Calculated properties

At the r2SCAN+D3(BJ) level, WMoS<sub>2</sub>Se<sub>2</sub> (Pm) (biaxially strained by +1% in the (001) plane) shows an elastic strain energy of 2.931 meV/atom and a ⟨σ<sub>∥</sub>⟩ (tension positive) of 2.536 GPa. According to DFT (PBE), half-Heusler TaFeSb has a softest optical mode frequency at q = 0 (negative if unstable) of 175.6 cm-1. According to DFT (PBE), TiW<sub>2</sub>NbCo<sub>8</sub> (P3m1) (remark: doubtful) has a magnetic moment per atom of 0.1 μB/atom. At the DFT (PBE) level, Hg<sub>6</sub>S<sub>3</sub>Se<sub>2</sub>Te (P3m1) (remark: doubtful) shows a volume per atom of 30 Å³ per atom. According to DFT (PBEsol), LaNi<sub>2</sub>Si<sub>3</sub> (P6/mmm) (ε<sub>biax</sub> = +2.4% in the (0001) plane, all other strains zero) has a computed VBM–CBM gap of 0.0 eV. At the DFT (PBE) level, rock-salt NbC (Fm-3m) shows a density of 7.738 g/cm³, a mean nearest-neighbour distance of 2.241 angstrom, a lattice parameter a of 4.482 angstrom and an average C-site bond length (6 nearest neighbors) of 2.241 angstrom. When it is measured, the density is 7.82 g/cm³ (cubic, 298 K) and a = 4.47 Å (face centered cubic). According to DFT (PBEsol), BaAl2TiO6 (P4/mmm) has a lattice parameter a of 3.729 angstrom, a lattice parameter c of 7.392 angstrom, a density of 5.414 g/cm³ and a mean nearest-neighbour distance of 1.982 angstrom. According to PBE+D3(BJ), NbSSe (P3m1) (lattice parameters set to MoSSe values) has a mean nearest-neighbour distance of 2.493 angstrom and an average Nb-site bond length (6 nearest neighbors) of 2.505 angstrom. At the PET-OMAD-S (machine-learned potential) level, SrPbTi<sub>2</sub>O<sub>6</sub> (I-42m) (biaxially strained by -0.5% in the (001) plane) shows an elastic strain energy of 0.595 meV/atom and a ⟨σ<sub>∥</sub>⟩ (tension positive) of -1.593 GPa. At the PET-OMAD-S (machine-learned potential) level, Ti2NbCN2 (Imm2) (remark: without LO-TO splitting) shows a highest phonon wavenumber at q = 0 (without LO–TO splitting) of 683 cm-1. At the DFT (LDA) level, trigonal Te (P3<sub>2</sub>21) (remark: doubtful: the gap is so narrow that the bands may be crossed or inverted) shows a computed direct band gap of 0.163 eV. Experiment gives it a band gap of 0.33 eV. At the DFT (PBE) level, a nanosheet of LiCuBr<sub>2</sub> (-0.5% in-plane uniaxial strain perpendicular to the shortest lattice vector) shows a mean nearest-neighbour distance of 2.519 angstrom, a thickness t measured between outermost atomic centres of 2.806 angstrom, a shortest bond length from Cu to its first coordination sphere of 2.519 angstrom and a longest Cu bond length in the first coordination shell of 2.521 angstrom. At the DFT (LDA) level, Cu<sub>2</sub>FeSnS<sub>4</sub> (I-42m) shows a volume per atom of 19 Å³ per atom. In the lab, Cu2FeSnS4 (I-42m) shows a volume of 19.91 Å³/atom (diffraction). According to PET-OMat-S (machine-learned potential), GaAlPSb (R3m) has a B<sub>0</sub> of 58 GPa. At the DFT (PBE) level, Ge<sub>2</sub>SiC (P-4m2) (biaxially strained by -1% in the (001) plane) shows a density of states within about 0.2 eV of the Fermi energy of 0.071 states/eV per atom, an elastic strain energy of 2.175 meV/atom and a ⟨σ<sub>∥</sub>⟩ (tension positive) of -2.014 GPa. At the DFT (PBEsol) level, CoNiCu (Imm2) shows a formation energy per atom of 0.1 eV per atom. According to PET-OMat-S (machine-learned potential), Fe<sub>3</sub>Pt<sub>3</sub>PdNi<sub>5</sub> (Pm) (+1% [100] uniaxial strain) has a volume per atom of 13 Å³ per atom. According to DFT (PBE), K2TaNbO6 (R3m) (-1.5% biaxial strain in the (0001) plane) has a volume per atom of 13 Å³ per atom. According to DFT (r2SCAN), Ca<sub>2</sub>LaCP (P4mm) (at p = 4 GPa) (remark: doubtful: the cell's symmetry or starting geometry may have kept it from a lower structure) has a lattice parameter a of 4.744 angstrom, a lattice parameter c of 5.040 angstrom, a density of 3.836 g/cm³, a mean nearest-neighbour distance of 2.521 angstrom, a shortest bond length from La to its first coordination sphere of 2.312 angstrom and a longest La bond length in the first coordination shell of 2.312 angstrom. At the MACE-MPA-0 (machine-learned potential) level, Hf2AlC MAX phase (P63/mmc) shows a volume per atom of 17 Å³ per atom. At the MACE-MPA-0 (machine-learned potential) level, Y<sub>2</sub>BiNbO<sub>7</sub> (Imma) shows a volume per atom of 14 Å³ per atom. At the MACE-MPA-0+D3(BJ) (machine-learned potential) level, BiSb<sub>3</sub>SeTe<sub>5</sub> (R3m) (remark: without LO-TO splitting) shows a highest phonon wavenumber at q = 0 (without LO–TO splitting) of 181 cm-1. At the DFT (PBEsol) level, Mo3Pt (Pm-3m) shows a density of states within about 0.2 eV of the Fermi energy of 0.832 states/eV per atom, a shear modulus (VRH average) of 132.9 GPa, a VRH Young's modulus of 345.8 GPa, an elastic stiffness constant C<sub>11</sub> of 393.2 GPa, an elastic stiffness constant C<sub>12</sub> of 238.3 GPa and an elastic stiffness constant C<sub>44</sub> of 190.7 GPa. According to mBJ, ordered Mg<sub>0.6</sub>Zn<sub>0.4</sub>S (Immm) (ε = -3% along [010], all other strain components zero) has a computed direct band gap of 2.621 eV. At the DFT (r2SCAN) level, Y3Sc2InN6 (P2/m) shows a computed direct band gap of 0.978 eV. At the DFT (r2SCAN) level, TlTi5Se8 (C2/m) (at 1 GPa) shows a density of states within about 0.4 eV of the Fermi energy of 0.670 states/eV per atom. According to DFT (PBE), NaI (Fm-3m) has a volume per atom of 35 Å³ per atom. When it is measured, the volume is 33.90 Å³/atom (diffraction). At the DFT (PBE) level, PbCaFeTaO<sub>6</sub> (F-43m) shows a density of 7.480 g/cm³, a mean nearest-neighbour distance of 2.161 angstrom, a lattice parameter a of 8.016 angstrom and an average Ta-site bond length (6 nearest neighbors) of 1.989 angstrom. At the PET-OMAD-S (machine-learned potential) level, BaSe<sub>3</sub> (P-42<sub>1</sub>m) (biaxially strained by +1.5% in the (001) plane) (remark: without LO-TO splitting) shows a highest phonon wavenumber at q = 0 (without LO–TO splitting) of 240 cm-1. At the DFT (LDA) level, In<sub>6</sub>P<sub>5</sub>As (Cm) (remark: doubtful: the gap is so narrow that the bands may be crossed or inverted) shows a computed VBM–CBM gap of 0.1 eV. At the PET-OMAD-S+D3(BJ) (machine-learned potential) level, Mo2S3Se (P3m1) shows a softest optical mode frequency at q = 0 (negative if unstable) of 37.89 cm-1. At the DFT (LDA) level, ordered Hg<sub>0.375</sub>Zn<sub>0.625</sub>S (Pm) (+3% [010] uniaxial strain) shows an orientationally averaged effective hole mass (harmonic average) of 0.260 m0, an elastic strain energy of 3.792 meV/atom and a σ<sub>uniaxial</sub> (tensile > 0) of 2.009 GPa.